DFT results

At the HISS level, GaHf₂Sb₃ (P4̄m2) (under 4.5 GPa pressure) (remark: without LO-TO splitting) shows a highest phonon wavenumber at q = 0 (without LO–TO splitting) of 217 cm⁻¹.
According to PBEsol, LaO₂ (I4/mmm) has a near-Fermi-level density of states (DOS, window half-width ≈ 0.2 eV) of 0.387 states/eV per atom, an average electron speed at the Fermi level of 5.486 10⁵ m/s, a polarization-averaged intraband plasma energy of 5.097 eV, an in-plane Drude plasma frequency of 1.281 eV, a bare c-axis plasma frequency ω_p,c of 8.641 eV and a mean ρ_0 × λ over crystal directions of 11.47 10⁻¹⁶ Ω m².
According to vdW-DF3-opt2, PtSSe (P3̄m1) has an E_f of -0.44 eV atom⁻¹.
According to SevenNet-0 (machine-learned potential), LaY2HfO (P4/mmm) (remark: doubtful: it relaxed to a cell whose proportions differ from the given one's by over 8%; without LO-TO splitting) has a highest phonon wavenumber at q = 0 (without LO–TO splitting) of 154 cm⁻¹.
According to HSE06, NbSrNO₂ (I4cm) (-1% strain applied along the [110] axis) has a calculated E_g^dir of 3.022 eV, an E(ε) − E(0) of 1.015 meV per atom and a tension-positive uniaxial stress of -2.470 GPa. In experiments on unstrained NbSrNO2 (perovskite, I4/mcm), the band gap is 1.8 eV (powder, UV-vis diffuse reflectance spectroscopy).
According to LDA (VWN), Ru3CoNi2 (Pmmm) has a near-Fermi-level density of states (DOS, window half-width ≈ 0.2 eV) of 1.409 states/eV per atom, a spin polarization near the Fermi level of -6.37 % and a largest local spin magnetic moment μ_spin of 0.783 Bohr magnetons.
According to WC+SOC, CuNbTi₂ (Fm3̄m) (constrained to the Ti₂NbPd lattice) has a near-Fermi-level density of states (DOS, window half-width ≈ 0.2 eV) of 0.990 states/eV per atom and an average electron speed at the Fermi level of 2.550 10⁵ m/s.
According to r²SCAN, AlGa₃P₂Sb₂ (P3m1) (+2% strain applied along the [112̄0] axis) (remark: without LO-TO splitting) has a highest phonon wavenumber at q = 0 (without LO–TO splitting) of 425 cm⁻¹.
According to HSE06, WMnSr₂O₆ (I4/m) (remark: not the ground state) has a net spin moment of 0.50 Bohr magnetons per atom.
According to r²SCAN, AlGaN₂ (R3m) (+1% strain applied along the [112̄0] axis) has a V/N of 11.0 A^3/atom.
According to HSEsol, CuAg₂AsSe₄ (I4̄) has a calculated E_gap of 0.54 eV.
According to vdW-DF-cx, ZnIrSc₂ (Fm3̄m) (remark: doubtful: it includes the strain energy of another functional's geometry) has an E_f of -0.76 eV atom⁻¹.
According to r2SCANh, RhCdTlCl₆ (P312) has a calculated E_gap of 2.93 eV.
According to PBEsol, NbIr3 (Pm-3m) has a V/N of 14.6 A^3/atom. In experiments on NbIr3 (Pm-3m), the volume is 14.75 Å³/atom (diffraction).
According to r²SCAN, HfTi2NbN4 (P3m1) has a calculated density of 8.501 g/cm^3, an average nearest-neighbour interatomic distance of 2.167 angstrom, an a of 2.997 angstrom, a lattice parameter c of 10.63 angstrom and a Nb-site bond length averaged over the 6 nearest neighbours of 2.193 angstrom.
At the HSE06 level, Sn₄PtPd (P4/mmm) shows a frequency of the lowest Γ-point optical mode (negative values denote imaginary frequencies) of 70.23 cm⁻¹.
According to r2SCAN+D3(BJ)+SOC, W₂CSe₂ (R3̄m) has a near-Fermi-level density of states (DOS, window half-width ≈ 0.2 eV) of 0.327 states/eV per atom.
At the r²SCAN level, BeHgS₂ (Cm) shows an electron band mass of 0.22 m_e.
At the HSE06 level, GaInSc₂N₄ (P3m1) (+1.6% strain applied along the [0001] axis) shows a calculated E_g^dir of 2.418 eV.
According to HSE06, C (Fd3̄m) has a calculated E_g^dir of 7.003 eV. Measurements on it find a smallest direct gap of 7.3 eV (diamond).
According to PBEsol, CdLiRbSe₂ (I4̄m2) has a frequency of the lowest Γ-point optical mode (negative values denote imaginary frequencies) of 52.84 cm⁻¹, an average high-frequency dielectric constant of 5.330 and a static refractive index n(0) averaged over directions of 2.309.
According to LDA, Rb₂Te₅ (C2/m) has a V/N of 35.8 A^3/atom.
According to mBEEF, CdI2-type HfS₂ ((0001) plane strained biaxially by +0.75%) has a calculated E_gap of 1.48 eV. When unstrained HfS2 (1T, CdI2-type, P-3m1) is measured, the band gap is 1.99 eV (300 K, optical absorption).
At the r²SCAN level, InNbTaC (P3̄m1) shows an E_f of -0.52 eV atom⁻¹.